First-principles data

r2SCAN+D4 gives ScGeTe4 in Cmc21 a G of 14 GPa and an elastic modulus (E) of 35 GPa.

r²SCAN gives Ta4NiGa in I422 a V/N of 16.1 Å^3/atom.

r2SCAN+rVV10 predicts that Ni5Rh6 in P-1 has a net spin moment of 0.73 Bohr magnetons per atom.

r²SCAN gives the (20-1) surface of Ni3Sn4 in C2/m (no spin) a surface energy γ of 1.04 J/m².

r²SCAN predicts that Ti11HgB24 in R-3m has a V/N of 8.8 Å^3/atom.

the study of adsorption in HSE06 (starting from r2SCAN's structures) gives the Al2GeS(110) surface in I-42d a ΔE_ads(CO) at the HSE06 level of -0.48 eV.

r²SCAN predicts that Ba4Ge2O in P21/m has a V/N of 34.8 Å^3/atom.

r²SCAN gives MnCo2Ga8 in Cmmm a calculated band gap Eg of 0.00 eV.

r²SCAN gives the (110) surface of GaAlP2 in I-42d a surface energy γ of 0.98 J/m².

r2SCANh gives Ba3Sr4O7 in Immm a V/N of 18.9 Å^3/atom.

HSE06 (on a learned potential's structures, which DFT didn't relax again where its forces were small, with any size correction from that potential's own relaxations, and in HSE06's lattice) predicts that Ca5MnO6 in C2/m (remark: here with no correction for the supercell's size) has a HSE06 migration energy for vacancy-mediated O diffusion along the most favorable pathway of 1.13 eV.

r2SCAN+rVV10 predicts that Ba3H5I in R3m has a V/N of 22.8 Å^3/atom.

r²SCAN gives the ZrCu(110) surface in Cm a surface energy γ of 1.73 J/m².

r²SCAN predicts that a native O interstitial (O_i) in Ca2Ga2O5 in Pbca has a binding energy of an extra oxygen atom to the host lattice of -1.06 eV, a partial atomic volume of a single added O atom of 5.4 Å^3 and a total magnetic moment of the cell with one extra O atom relative to the pristine cell of 0.00 μB.

HSE predicts that MgNb2O6 in P21/c has a calculated Eg (direct) of 4.94 eV. In experiments on MgNb2O6 (Pbcn), the optical gap is 4.2 eV (single crystal, 15 K, optical absorption edge).

r²SCAN gives the AgZn18W17N36(11-1) surface in P-6m2 (remark: perhaps lowered by a distortion) a surface energy γ of 1.75 J/m².

rev-vdW-DF2 gives tetradymite-type Bi2Te2Se a ΔEf of -0.29 eV/atom. Experimentally, Bi2Te2Se (R-3m) has a formation enthalpy of -112 kJ/mol.

HSE gives Y4Mo4O11 in Pbam a calculated Eg (direct) of 0.73 eV and a bandgap calculated with spin–orbit coupling (SOC) of 0.71 eV.

r2SCAN+rVV10 predicts that the Ag8In7TcTe8Se8(100) surface in C2 has a surface energy γ of 0.43 J/m².

r²SCAN gives the Ta2B(001) surface in I4/m a WF of 5.16 eV.

r2SCAN+rVV10 gives Pt2CdSb in Pbcm a ΔEf of -0.41 eV/atom.

GGA-PBEsol gives the HfPtZn(110) surface in Pnma a surface energy γ of 1.79 J/m².

r2SCAN+rVV10 predicts that Y5Hg3 in P63/mcm has a ΔEf of -0.45 eV/atom.

r²SCAN predicts that Ti2GaSb3 in P-4m2 has a ΔEf of -0.42 eV/atom.

r2SCAN+rVV10 predicts that beta-Co has a ΔEf of 0.00 eV/atom. Measurements on it find a formation enthalpy of 0.11 kcal/mol (face-centered cubic, 298 K, relative to hexagonal Co).

HSE gives Ba3Mo2O9 in Cm a V/N of 14.6 Å^3/atom.

r²SCAN gives Ti2AuAl in I4/mmm a V/N of 16.3 Å^3/atom.

r²SCAN predicts that Pa2AuZn3 in Fmmm has a net spin moment of 0.31 Bohr magnetons per atom.

r²SCAN gives Mg3Ru2O7 in C2/m (remark: the magnetic order is undecided) a maximum magnetic moment on an individual atom of 0.88 μB and a volume magnetization μ0M of 0.00 T.

HSE predicts that Ca2VO3 in C2/m has a calculated band gap Eg of 3.49 eV.

r²SCAN predicts that TaVI6 in P-31m has a bulk modulus B0 of 8 GPa.

r²SCAN predicts that ZrPt2Cu in P4/mmm has a calculated band gap Eg of 0.00 eV.